Computed values

- D019 Fe₃Ga, transition: Curie: r²SCAN linear response, Monte Carlo linear-response Curie temperature TC 1190 K [experiment: Fe3Ga (Fm-3m): Curie temperature 720 K]